First-principles data

r2SCAN+rVV10 predicts that Ge₂SeS (P2₁/m) has a shear modulus of 22 GPa and a Young's modulus E of 52 GPa.

r²SCAN gives FeTa₄SiB₂ (I4/mcm) a cell volume per atom of 13 Å³ per atom.

r²SCAN predicts that Al₉Co₃Sc₂ (C2/c) has a shear modulus of 89 GPa and a Young's modulus E of 217 GPa.

r²SCAN predicts that Cu₃Y₈LiP₄O₈ (P3̄m1) has a cell volume per atom of 15 Å³ per atom.

r2SCAN+rVV10 gives Y₂SrTe₄ (Pnma) a calculated density of 5.40 g/cm3, an energy relative to the most stable decomposition products of -3 meV atom⁻¹ and a crystal binding energy relative to isolated atoms of 4.74 eV/atom.

HSE06 gives v_O[0] in TiAs₂O₅ (P2₁/c) a total magnetic moment change ΔM upon vacancy formation of 0.00 μB.

G0W0 with spin-orbit coupling gives Be₄ZnSe₄S (P2₁) a computed energy band gap of 4.7 eV.

r²SCAN predicts that BAs₃N (P312) has a calculated density of 3.64 g/cm3, an energy relative to the most stable decomposition products of 58 meV atom⁻¹ and a crystal binding energy relative to isolated atoms of 4.41 eV/atom.

r2SCAN+rVV10 predicts that the (011) surface of KBaCuTeO6 (Imm2) (remark: may be polar) has a surface energy per unit area of 0.4 J m-2.

r2SCAN+rVV10 gives C₁₁O₂₀S₂ (Pc) a heat of formation of -1.2 eV/atom.

r2SCAN+rVV10 gives Zr₂Ba₃S₇ (Cmcm) a shear modulus of 35 GPa and a Young's modulus E of 88 GPa. Experimentally, Zr2Ba3S7 (P42/mnm) has a Young's modulus of 69 GPa (nanoindentation of a single crystal).

PBEsol gives Au₂Ir₄Sc₅K (P4/mmm) a net magnetic moment μ of 0.0 μB per atom.

r2SCAN+rVV10 gives Zr3C2 (P-3m1) a shear modulus of 56 GPa and a Young's modulus E of 150 GPa.

r²SCAN gives NaSi₂P₃ (C2/c) a net magnetic moment μ of 0.0 μB per atom.

r²SCAN gives Ir₃Pa (Pm3̄m) a computed energy band gap of 0.0 eV.

r²SCAN predicts that Zr₂CTe₂ (P3̄m1) has a calculated density of 6.55 g/cm3, a crystal binding energy relative to isolated atoms of 5.61 eV/atom and a D(E_F) of 0.651 per eV per atom.